Calculated properties

## HfZrNbN3 [P-6m2, hexagonal]
DFT-HSE06 results
computed energy gap: 0.00 eV

## Rb2SnCl6 [P-3m1, trigonal]
evGW0@r2SCAN results
computed energy gap: 5.74 eV
measured: Rb2SnCl6 (Fm-3m): optical gap = 4.42 eV (powder, diffuse reflectance)

## Sr3Ca3SnS8 [R-3m], +3% uniaxial strain along [11-20], other dimensions held
DFT-HSE06 results
computed energy gap: 2.07 eV

## MnO [Cmc21, orthorhombic], -3% biaxial strain in the (001) plane, other dimensions held
DFT-HSE06 results
computed energy gap: 1.92 eV
measured: unstrained MnO (Fm-3m): band gap = 3.6 eV (298 K)

## cubic CsK2Sb
DFT-HSE06 results
computed energy gap: 1.59 eV
measured: band gap = 1.0 eV (cubic, AlCu2Mn type, p-type)

## In3GaN4 [R3m, rhombohedral]
HISS results
computed energy gap: 1.50 eV

## SrCa2AuN [P4/mmm, tetragonal]
DFT-HSE06 results
computed energy gap: 0.00 eV

## Sn2GeSi2 [R-3m, rhombohedral]
DFT-HSE06 results
remark: doubtful
computed energy gap: 0.27 eV

## Ba3SrGa4Si4 [P-6m2], -2.25% uniaxial strain along [0001]
DFT-HSE06 results
computed energy gap: 0.00 eV

## ScNaTe2 [R3m], on the lattice of ScAgTe2
DFT-PBEsol results
computed energy gap: 0.90 eV
measured: unstrained ScNaTe2 (R-3m): band gap = 1.2 eV (powder, optical absorption)

## Sc2GaAlN4 [I-4, tetragonal], +1.6% biaxial strain in the (001) plane
DFT-r2SCAN results
computed energy gap: 3.19 eV

## MgLaGa2 [P4/mmm]
DFT-r2SCAN results
computed energy gap: 0.00 eV

## ScNbO4 [C2/m, monoclinic]
DFT-HSE06 results
computed energy gap: 4.82 eV
measured: ScNbO4 (monoclinic wolframite-type, P2/c): band gap = 4.8 eV (powder, UV-vis diffuse reflectance)

## V8N [Fm-3m, cubic]
PBEsol+DMFT results
computed energy gap: 0.00 eV

## SrLaTi2O6 [I-42m]
r2SCAN+rVV10 results
computed energy gap: 0.00 eV

## Nb4GeSiN2 [P-6m2]
PBEsol+DMFT results
computed energy gap: 0.00 eV

## Na2AgF3 [Immm]
rMGGAC results
computed energy gap: 2.03 eV

## Be2SSe [I-42d, tetragonal]
RS-DDH results
computed energy gap: 3.94 eV

## Pb4CdS5 [I4/m, tetragonal]
DFT-HSE06 results
computed energy gap: 1.45 eV

## ZrTaGa4Al6 [I-42m, tetragonal]
DFT-HSE06 results
computed energy gap: 0.00 eV

## Zr2Ni2GeSi [P4mm, tetragonal]
WC results
computed energy gap: 0.00 eV

## AlN [P42/mnm, tetragonal], -1.5% uniaxial strain along [110]
DD-RSH-CAM results
computed energy gap: 6.05 eV
measured: unstrained AlN (adamantine, P63mc): band gap = 6.2 eV (300 K)

## KRbTl2O2 [Cm, monoclinic], -2.4% biaxial strain in the (010) plane, other dimensions held
TPSSh results
computed energy gap: 1.85 eV

## Ag3Cd [Pm-3m, cubic], on the lattice of Ag3In
OFR2 results
computed energy gap: 0.00 eV

## InAl2P3 [P3m1, trigonal], at 1 GPa
mBJ+SOC results
computed energy gap: 1.93 eV

## trirutile NiTa2O6
r2SCAN+rVV10 results
computed energy gap: 2.40 eV

## In4NAs2P [P3m1, trigonal]
HISS results
computed energy gap: 0.00 eV

## Lu2Ga [I4/mmm, tetragonal]
DFT-HSE06 results
computed energy gap: 0.00 eV

## YCrF6 [R-3], -3% biaxial strain in the (0001) plane
DFT-HSE06 results
computed energy gap: 5.79 eV

## ZrTiSi [I4/mmm], +1.2% biaxial strain in the (001) plane
DFT (LDA) results
computed energy gap: 0.00 eV

## Y3LuCo4 [Cm, monoclinic], at 5 GPa
DFT-PBEsol results
computed energy gap: 0.00 eV

## MnFeInGa [Pmmm, orthorhombic]
DFT-r2SCAN results
computed energy gap: 0.00 eV